DFT-PBE run on tetragonal Zr2CN [P4/mmm], point defect Hf_Zr (next to 2 C and 4 N), 1 in 16 finished: density of states within about 0.4 eV of the Fermi level = 0.234 states/eV per atom
optB88-vdW run on CdGeBr6, two-dimensional structure finished: electron affinity = 5.5 eV
RPBE run on monoclinic KH2OCl3 [Pc] finished: calculated band gap = 2.9 eV
LAK run on spinel Rh2MgO4, point defect V_O^{0}, 28-atom cell, from the pure elements (remark: doubtful: it includes the strain energy of another functional's geometry) finished: formation energy = 3.6 eV
DFT (LDA) run on trigonal NiCo4Fe [P3m1], point defect Ga_Co (site 4 of 4), under +1% of biaxial strain in the (0001) plane, 25% Ga finished: density of states within about 0.4 eV of the Fermi level = 1.148 states/eV per atom, spin polarisation near the Fermi level = -14.51 %, net spin moment of the cell = 6.472 μB, largest spin moment on one atom = 1.982 μB
AM05 run on tetragonal TaRuPb2O6 [P4/mmm] finished: density of states within about 0.4 eV of the Fermi level = 0.309 states/eV per atom, spin polarisation near the Fermi level = -23.76 %, largest spin moment on one atom = 0.673 μB
PET-OMAD-S (machine-learned potential) run on TaMoC2 [P-6m2], neutral Mo vacancy, 36-atom cell, from the pure elements finished: formation energy = 6.4 eV
optB88-vdW run on monoclinic Li2CO3, (001) facet, 8.4 Å film (remark: doubtful: it includes the strain energy of another functional's geometry) finished: surface energy = 0.4 J/m2
DFT (LDA) run on Au3In [Pmmn], neutral In vacancy, 32-atom cell finished: density of states within about 0.4 eV of the Fermi level = 0.315 states/eV per atom
DFT-PBEsol run on TaCo3 [R-3m], (0001) surface, 4.1 Å film finished: work function = 5.0 eV
DFT-PBEsol run on SnGe [C2/m] finished: shortest distance between two atoms = 2.651 Å
DFT-r2SCAN run on Cu2O [Pn-3m] finished: lattice constant a = 4.258 Å [observed: a = 4.273 Å (cubic cuprite, single crystal, 300 K, single-crystal synchrotron XRD)]
SevenNet-l3i5 (machine-learned potential) run on orthorhombic NiHfSi2 [Pmn21], (100) facet, 7.7 Å film finished: surface energy = 1.3 J/m2
DFT-r2SCAN run on CoSi, (001) film, about 9 Å thick, with Pd for the outermost Co finished: density of states at the Fermi level = 0.324 states/eV per atom
DFT-PBEsol run on MgZnO2 [P3m1], Ga substituting for Zn (site 2 of 2), 1 in 8 finished: lattice constant a = 3.265 Å, lattice constant c = 10.35 Å, mean distance from the doped site to its 4 nearest neighbours = 1.896 Å, change in volume per atom = 0.901 %
DFT-PBE run on tetragonal Cr3P [I-4], point defect Co_Cr (next to 12 Cr and 2 P), 4.17% Co (remark: doubtful) finished: change in volume per atom = -0.359 %
rSCAN run on monoclinic Al8In2P5Sb5 [Cm] finished: calculated band gap = 0.7 eV
PBE+D3 run on triclinic AlGaIn4As6 [P1], point defect V_In^{0} (site 1 of 4), 36-atom cell, from the pure elements (remark: doubtful: it includes the strain energy of another functional's geometry) finished: formation energy = 2.5 eV
PET-OMat-S (machine-learned potential) run on Ta4Cr3WN8 [P-6m2] finished: volume = 10 Å³/atom
DFT (LDA) run on tetragonal AuSbS2 [P4mm], two-dimensional structure, 1 layer (remark: doubtful) finished: work function = 5.2 eV
DFT-PBE run on trigonal K3BrI2 [P-3m1], (10-10) facet, 12.9 Å film finished: surface energy = 0.3 J/m2
optB88-vdW run on NbSnPtSe6, sheet (remark: doubtful) finished: work function = 5.0 eV
PET-MAD-S 1.6+D3(BJ) (machine-learned potential) run on rhombohedral BiSb [R3m], (11-20) facet, 4.4 Å film finished: surface energy = 0.4 J/m2
rSCAN run on CoB, thin film exposing the (010) face, about 11 Å thick, with P for the outermost B finished: work function = 5.2 eV